| crystal | symmetry | case | method | remark | result | experiment |
|---|---|---|---|---|---|---|
| 3C-SiC | F-43m | +2.4% uniaxial strain along [001] | Tersoff (force field) | - | energy relative to the unstrained cell 6.623 meV/atom; uniaxial stress, positive in tension 9.043 GPa | - |
| LiNbO3-type TaLiO3 | - | uniaxial strain ∥ [11-20]: -0.75% | GGA-PBE | - | volume 10.8 Å³/atom | unstrained TaLiO3 (R3c): volume = 10.57 Å³/atom (293 K, diffraction) |
| wurtzite GaN | P63mc | - | GGA-PBEsol | - | volume 11.4 Å³/atom | volume = 11.52 Å³/atom (diffraction) |
| PbHfBa2O6 | P4/mmm | (001) in-plane biaxial strain of +1.5%, no out-of-plane cell relaxation | GGA-PBEsol | doubtful | hole mass (harmonic mean over directions) 1.481 m_e | - |
| Al4TeSe2S | P3m1 | +0.75% shear strain between [1-100] and [11-20] | PBEsol+D3 | - | calculated band gap 0.44 eV | - |
| Ga3Al3NAs5 | Pmm2 | -0.8% biaxial strain in the (001) plane | GGA-PBE | doubtful | mean electron mass 0.20 m_e | - |
| Al3CdNi12 | P4/mmm | - | GGA-PBEsol | - | calculated band gap 0.00 eV | - |
| kyanite (Al2SiO5) | P-1 | +3% axial strain along [001] at fixed cross-section | GGA-PBE | - | mean distance to the nearest neighbour 1.745 Å; shortest distance from O to its first shell of neighbours 1.643 Å; longest distance from O to its first shell of neighbours 2.036 Å | - |